{"formula": "inverse perovskite PbCa₃O", "case": "at 1 GPa", "xc": "PET-OMAD-S (machine-learned potential)", "isotropic aggregate V_P [km s⁻¹]": 4.870, "v_t (polycrystal) [km s⁻¹]": 2.988, "elastic Debye temperature θ_D [K]": 352.0}
{"formula": "B2 AlCo", "sg": "Pm3̄m", "xc": "EAM (force field)", "isotropic aggregate V_P [km s⁻¹]": 5.613, "v_t (polycrystal) [km s⁻¹]": 2.358, "elastic Debye temperature θ_D [K]": 337.1, "experiment": "Debye temperature = 630 K (calorimetric, adiabatic low-temperature calorimetry)"}
{"formula": "Rh", "xc": "GFN1-xTB (tight binding)", "isotropic aggregate V_P [km s⁻¹]": 5.068, "v_t (polycrystal) [km s⁻¹]": 2.683, "elastic Debye temperature θ_D [K]": 368.4, "experiment": "longitudinal speed of sound = 6190 m/s, or 6.19 km/s (fcc, 293 K), transverse speed of sound = 3.64 km/s (polycrystal), Debye temperature = 512 K (compiled low-temperature limit)"}
{"formula": "rock-salt VC", "xc": "GFN1-xTB (tight binding)", "isotropic aggregate V_P [km s⁻¹]": 7.858, "v_t (polycrystal) [km s⁻¹]": 4.398, "elastic Debye temperature θ_D [K]": 707.0}
{"formula": "C", "sg": "Fd-3m", "xc": "LDA", "isotropic aggregate V_P [km s⁻¹]": 18.20, "v_t (polycrystal) [km s⁻¹]": 12.34, "elastic Debye temperature θ_D [K]": 2268, "experiment": "longitudinal speed of sound = 18.1 km/s (diamond, 298 K), transverse speed of sound = 12300 m/s, or 12.3 km/s (diamond), Debye temperature = 2230 K (diamond, limit as T approaches 0 K)"}
{"formula": "omega-Ti", "xc": "PBEsol", "isotropic aggregate V_P [km s⁻¹]": 6.529, "v_t (polycrystal) [km s⁻¹]": 3.650, "elastic Debye temperature θ_D [K]": 475.4, "experiment": "Ti (P63/mmc): longitudinal speed of sound = 6.263 km/s, transverse speed of sound = 3.12 km/s (at room temperature), Debye temperature = 420 K (compiled low-temperature limit)"}
{"formula": "β-HgS", "sg": "F-43m", "case": "on the lattice of CdS", "xc": "r2SCAN+rVV10", "isotropic aggregate V_P [km s⁻¹]": 3.312, "v_t (polycrystal) [km s⁻¹]": 1.221, "elastic Debye temperature θ_D [K]": 140.9, "experiment": "unstrained HgS (cinnabar, P3121): longitudinal speed of sound = 2.4 km/s, transverse speed of sound = 1.27 km/s; unstrained HgS (phase not stated): Debye temperature = 152 K (calorimetric, extrapolated to 0 K)"}
{"formula": "GaSc₃C", "sg": "Pm3̄m", "xc": "RPBE", "isotropic aggregate V_P [km s⁻¹]": 7.235, "v_t (polycrystal) [km s⁻¹]": 4.603, "elastic Debye temperature θ_D [K]": 569.7}
{"formula": "PtTiSi", "sg": "F4̄3m", "case": "on the lattice of TiNiSi", "xc": "PET-OMat-S (machine-learned potential)", "isotropic aggregate V_P [km s⁻¹]": 6.569, "v_t (polycrystal) [km s⁻¹]": 2.838, "elastic Debye temperature θ_D [K]": 391.8}
{"formula": "rock-salt ScN", "sg": "Fm3̄m", "xc": "rev-vdW-DF2", "isotropic aggregate V_P [km s⁻¹]": 9.877, "v_t (polycrystal) [km s⁻¹]": 6.118, "elastic Debye temperature θ_D [K]": 893.4, "experiment": "Debye temperature = 721 K"}
{"formula": "Al₆Mg₄O₁₂S", "sg": "I4̄3m", "case": "on the lattice of Cd4Al6O12S", "xc": "SevenNet-l3i5+D3(BJ) (machine-learned potential)", "isotropic aggregate V_P [km s⁻¹]": 7.471, "v_t (polycrystal) [km s⁻¹]": 4.384, "elastic Debye temperature θ_D [K]": 583.3}
{"formula": "L12-ordered AgAu₃", "xc": "PET-OMAD-S (machine-learned potential)", "isotropic aggregate V_P [km s⁻¹]": 3.261, "v_t (polycrystal) [km s⁻¹]": 1.284, "elastic Debye temperature θ_D [K]": 169.0}
{"formula": "SnCs₂Br₆", "sg": "Fm3̄m", "case": "on the lattice of Cs2SnI6", "xc": "PBEsol", "isotropic aggregate V_P [km s⁻¹]": 0.950, "v_t (polycrystal) [km s⁻¹]": 0.519, "elastic Debye temperature θ_D [K]": 49.22}
{"formula": "InZn", "sg": "C2/m", "xc": "PBEsol", "isotropic aggregate V_P [km s⁻¹]": 3.258, "v_t (polycrystal) [km s⁻¹]": 1.551, "elastic Debye temperature θ_D [K]": 191.1}
{"formula": "face-centered cubic Mg", "xc": "MACE-MPA-0 (machine-learned potential)", "isotropic aggregate V_P [km s⁻¹]": 5.540, "v_t (polycrystal) [km s⁻¹]": 2.881, "elastic Debye temperature θ_D [K]": 338.0, "experiment": "Mg (P63/mmc): longitudinal speed of sound = 5.77 km/s (ultrasonic), transverse speed of sound = 3.05 km/s (polycrystal, 295 K); Mg (hexagonal, P63/mmc): Debye temperature = 330 K"}
{"formula": "rock-salt CrN", "xc": "MACE-MPA-0 (machine-learned potential)", "remark": "not the ground state", "isotropic aggregate V_P [km s⁻¹]": 5.554, "v_t (polycrystal) [km s⁻¹]": 2.433, "elastic Debye temperature θ_D [K]": 398.5}
{"formula": "antiperovskite GaMn₃C", "xc": "r²SCAN", "remark": "doubtful", "isotropic aggregate V_P [km s⁻¹]": 6.094, "v_t (polycrystal) [km s⁻¹]": 3.645, "elastic Debye temperature θ_D [K]": 517.0}
{"formula": "PbCo", "sg": "Pm3̄m", "case": "on the lattice of CoSn", "xc": "PET-OMat-S (machine-learned potential)", "isotropic aggregate V_P [km s⁻¹]": 3.578, "v_t (polycrystal) [km s⁻¹]": 1.231, "elastic Debye temperature θ_D [K]": 166.4}
{"formula": "VMn2Sn", "sg": "Fm-3m", "xc": "SevenNet-0 (machine-learned potential)", "isotropic aggregate V_P [km s⁻¹]": 5.585, "v_t (polycrystal) [km s⁻¹]": 2.682, "elastic Debye temperature θ_D [K]": 375.1}
{"formula": "β-Co", "xc": "MEAM (force field)", "isotropic aggregate V_P [km s⁻¹]": 5.946, "v_t (polycrystal) [km s⁻¹]": 3.162, "elastic Debye temperature θ_D [K]": 472.1, "experiment": "Debye temperature = 410 K (cubic); Co (P63/mmc): longitudinal speed of sound = 5.73 km/s (298 K); Co (hcp, P63/mmc): transverse speed of sound = 3037 m/s (polycrystal)"}
{"formula": "rock-salt SnTe", "sg": "Fm3̄m", "xc": "LDA", "isotropic aggregate V_P [km s⁻¹]": 3.722, "v_t (polycrystal) [km s⁻¹]": 2.214, "elastic Debye temperature θ_D [K]": 233.5, "experiment": "longitudinal speed of sound = 3.23 km/s (298 K), transverse speed of sound = 1750 m/s (ultrasonic pulse echo), Debye temperature = 170.5 K (NaCl type, 4.5e+20 carriers per cm³, from elastic constants)"}
{"formula": "AuCo₃", "sg": "Pm3̄m", "xc": "EAM (force field)", "isotropic aggregate V_P [km s⁻¹]": 4.458, "v_t (polycrystal) [km s⁻¹]": 2.079, "elastic Debye temperature θ_D [K]": 299.4}
{"formula": "GaSb", "case": "on the lattice of InSb", "xc": "PBEsol+D3(BJ)", "isotropic aggregate V_P [km s⁻¹]": 3.349, "v_t (polycrystal) [km s⁻¹]": 2.279, "elastic Debye temperature θ_D [K]": 228.3, "experiment": "unstrained GaSb (zincblende, F-43m): Debye temperature = 270 K (80 K, calorimetric, specific heat)"}
{"formula": "cubic VN", "xc": "GFN1-xTB (tight binding)", "isotropic aggregate V_P [km s⁻¹]": 5.832, "v_t (polycrystal) [km s⁻¹]": 2.600, "elastic Debye temperature θ_D [K]": 431.9, "experiment": "Debye temperature = 527 K (NaCl type, 298 K, diffraction, X-ray Debye-Waller factors)"}
{"formula": "HgSe", "sg": "F-43m", "case": "on the lattice of HgS", "xc": "PBEsol", "isotropic aggregate V_P [km s⁻¹]": 3.350, "v_t (polycrystal) [km s⁻¹]": 0.815, "elastic Debye temperature θ_D [K]": 94.06, "experiment": "unstrained HgSe (F-43m): Debye temperature = 151 K (from elastic constants, 10 MHz pulse-echo elastic constants)"}
{"formula": "rock-salt PbTe", "xc": "PET-OMAD-S (machine-learned potential)", "isotropic aggregate V_P [km s⁻¹]": 2.816, "v_t (polycrystal) [km s⁻¹]": 1.543, "elastic Debye temperature θ_D [K]": 159.0, "experiment": "longitudinal speed of sound = 2900 m/s (NaCl type), transverse speed of sound = 1600 m/s (NaCl type), Debye temperature = 130 K (calorimetric)"}
{"formula": "B2 VMn", "xc": "CHGNet 0.3.0 (machine-learned potential)", "isotropic aggregate V_P [km s⁻¹]": 5.660, "v_t (polycrystal) [km s⁻¹]": 2.106, "elastic Debye temperature θ_D [K]": 311.6}
{"formula": "H₄NBr", "sg": "P4̄3m", "xc": "PET-OMat-S (machine-learned potential)", "isotropic aggregate V_P [km s⁻¹]": 3.913, "v_t (polycrystal) [km s⁻¹]": 1.974, "elastic Debye temperature θ_D [K]": 295.8, "experiment": "H4NBr (CsCl type, Pm-3m): Debye temperature = 164 K (298 K, diffraction, X-ray Debye-Waller factors)"}
{"formula": "rock-salt NbC", "xc": "PET-OMAD-S (machine-learned potential)", "isotropic aggregate V_P [km s⁻¹]": 7.492, "v_t (polycrystal) [km s⁻¹]": 4.118, "elastic Debye temperature θ_D [K]": 613.9, "experiment": "Debye temperature = 637 K (NaCl type, 298 K, diffraction, X-ray Debye-Waller factors)"}
{"formula": "CoSi₂", "sg": "I4/mmm", "xc": "r²SCAN", "isotropic aggregate V_P [km s⁻¹]": 7.511, "v_t (polycrystal) [km s⁻¹]": 4.039, "elastic Debye temperature θ_D [K]": 591.3, "experiment": "CoSi2 (Fm-3m): Debye temperature = 520 K (calorimetric, low-temperature specific heat)"}
{"formula": "Mg7Hf", "sg": "Fm-3m", "xc": "MACE-MPA-0 (machine-learned potential)", "isotropic aggregate V_P [km s⁻¹]": 4.676, "v_t (polycrystal) [km s⁻¹]": 2.521, "elastic Debye temperature θ_D [K]": 296.1}
{"formula": "AgVO3", "sg": "Fd-3m", "case": "on the lattice of AgSbO3", "xc": "PET-MAD-S 1.6+D3(BJ) (machine-learned potential)", "isotropic aggregate V_P [km s⁻¹]": 4.860, "v_t (polycrystal) [km s⁻¹]": 1.954, "elastic Debye temperature θ_D [K]": 276.4}